Simulation summary

When Cs8Hf2Zr2Ti11GeO35Te in P1 is calculated with G0W0 with spin-orbit coupling, the theoretical band gap is 4.70 eV.
We ran r²SCAN+rVV10 on a CdZn2Sn3N6(130) slab in Pc (remark: may be polar) and found that its surface energy is 1.69 J/m².
We ran r2SCAN meta-GGA on Ba2Ni9B6 in R-3m and found that its volume is 12.2 Å³ per atom. In the lab, Ba2Ni9B6 (R-3c) shows a volume of 12.41 Å³/atom (diffraction).
We ran HSE06 hybrid DFT on Y3SiTe6 in C2/m and found that its theoretical band gap is 1.69 eV.
When CdZrO3 in Pnma is calculated with r2SCAN meta-GGA, the shear modulus is 78 GPa and the Young's modulus is 205 GPa.
We ran r²SCANh on NiIn14Ge6S28 in P-1 (remark: the magnetic order is undecided) and found that its net magnetic moment is 0.04 μB per atom.
We ran r2SCAN meta-GGA on LaCo4B in P6/mmm and found that its density is 8.20 g/cm³, its energy above competing phases is 96 meV/atom, its cohesive energy is 4.94 eV/atom and its states at Fermi level is 0.56 per eV per atom.
When double perovskite Ba2YBiO6 is calculated with r²SCAN+rVV10, the shear modulus is 78 GPa and the Young's modulus is 196 GPa.
We ran r2SCAN meta-GGA on a TiGeTe(001) slab in P4/nmm and found that its work function is 4.90 eV.
We ran r2SCAN meta-GGA on Sc16AuGe11 in P-4 and found that its bulk modulus is 86 GPa.
When NiAl6TiO12 in R3c is calculated with r2SCAN meta-GGA, the volume is 8.9 Å³ per atom.
We ran r²SCAN+rVV10 on a La2Sb(102) slab in I4/mmm and found that its work function is 2.85 eV.